Calculated properties

| Formula | Space group | Functional | Mean atomic volume [A^3/atom] | lab value |
|---|---|---|---|---|
| La2CoRhO6 | C2/m | r2SCAN+U | 12.3 | - |
| Rb2SnTeO6 | P-31c | r²SCAN | 16.7 | - |
| KAlF3 | Fm-3m | r²SCAN | 15.5 | - |
| Li2SnSe3 | Cc | r²SCAN | 25.8 | volume = 25.08 Å³/atom (173 K, diffraction) |
| marcasite-type RuSb2 | - | optB86b-vdW | 21.5 | volume = 21.05 Å³/atom (diffraction) |
| YScNi4 | F-43m | r²SCAN | 14.2 | - |
| Ti2Nb2S7 | P3m1 | r²SCAN | 19.6 | - |
| LiAgAl2S4 | Pc | r²SCAN | 20.6 | - |